compound & space group & case & method & remark & result & lab value \\
\hline
high-pressure cubic PdF2 & - & (210) facet & DFT (r2SCAN) & - & surface energy 0.84 J/m2 & - \\
HfSi2N4 & P-3m1 & - & DFT (r2SCAN) & - & net moment 0.00 μB/atom & - \\
Sr3Bi2O & Cmcm & - & r²SCAN+rVV10 & - & calculated band gap 0.00 eV & - \\
ZrVGe & P4/nmm & - & hybrid DFT (HSE06) & - & calculated band gap 0.00 eV & - \\
irarsite (IrAsS) & P2_13 & - & r²SCAN+rVV10 & - & density 10.22 g/cm³; energy above competing phases 5 meV/atom; cohesive energy 5.29 eV/atom & IrAsS (pyrite type, Pa-3): density = 10.23 g/cm³ (298 K, X-ray density) \\
KCr15S24 & P2/m & - & DFT (r2SCAN) & - & density 3.22 g/cm³; energy above competing phases 43 meV/atom; cohesive energy 4.11 eV/atom; states at Fermi level 0.29 per eV per atom & - \\
Sn4TeSe7 & R3m & - & r²SCAN+rVV10 & - & calculated band gap 0.18 eV & - \\
La2SiC & P21/m & - & DFT (r2SCAN) & - & density 5.28 g/cm³; energy above competing phases 159 meV/atom; cohesive energy 5.45 eV/atom; states at Fermi level 0.22 per eV per atom & - \\
InTa4Te8 & R3m & - & DFT (r2SCAN) & - & volume 28.0 Å³/atom & - \\
Mg3Ni20Si6 & Fm-3m & - & hybrid DFT (HSE06) & - & calculated band gap 0.00 eV & - \\
CaB2O4 & Pbcn & (001) facet & DFT (r2SCAN) & - & ionization energy 6.49 eV & - \\
Na3CuNb4O12 & P-1 & (001) facet & the study of adsorption in HSE06+D4 (starting from r²SCAN's structures) & - & adsorption energy of CO by HSE06+D4 -1.01 eV; adsorption energy of H2O by HSE06+D4 -0.57 eV; adsorption energy of CO less that of H2O by HSE06+D4 -0.44 eV & - \\
Mo4TlB4 & Immm & - & DFT (r2SCAN) & - & shear modulus 111 GPa; Young's modulus 273 GPa & - \\
ZrWSi & P4/nmm & - & DFT (r2SCAN) & - & net moment 0.00 μB/atom & - \\
PbGa8Ti7O28 & P1 & - & hybrid DFT (HSE06) & - & net moment 0.00 μB/atom & - \\
Ge2Si & P-42m & - & HSE06 with spin-orbit coupling & - & calculated band gap 0.89 eV & - \\
Lu2Hf3 & Cmcm & - & DFT (r2SCAN) & - & phonon-limited resistivity at 300 K along the best direction in r2SCAN 82.44 μΩ cm; ratio of the highest to the lowest resistivity by direction in r2SCAN 1.15; phonon-limited resistivity at 77 K by Ziman's formula in r2SCAN 18.42 μΩ cm; rise of the phonon-limited resistivity with temperature at 300 K in r2SCAN 0.344 % per K; Drude lifetime of the electrons at 300 K in r2SCAN 8.5 fs; plasma energy in r2SCAN 2.55 eV & - \\
GaGeS2 & P-3m1 & - & DFT (r2SCAN) & - & electronic permittivity by r2SCAN 9.03 & - \\
Cu2CdSiSe2S2 & C2 & - & r²SCAN+rVV10 & - & energy of formation -0.55 eV/atom & - \\
AcTe3 & P2_1/m & - & r²SCAN+rVV10 & - & density 6.53 g/cm³; energy above competing phases 209 meV/atom; cohesive energy 3.89 eV/atom; states at Fermi level 0.27 per eV per atom & - \\
Gd4Lu2Al9SiO23N & C2 & site: Gd1 & an estimate of Ce³⁺'s light (PBEsol ΔSCF and a learned potential's force constants) & - & estimated Stokes shift of Ce³⁺ 0.26 eV; estimated width of each of Ce³⁺'s two emission bands at 300 K 220 meV & - \\
Be12GeSi8B3C9N3 & P31m & - & DFT (r2SCAN) & - & energy of formation -0.34 eV/atom & - \\
TiSi3C4 & R3m & (01-18) facet & DFT (r2SCAN) & may be polar & surface energy 2.88 J/m2 & - \\
AgIn23Sb8S48 & Pm & - & HSEsol & - & calculated band gap 0.98 eV & - \\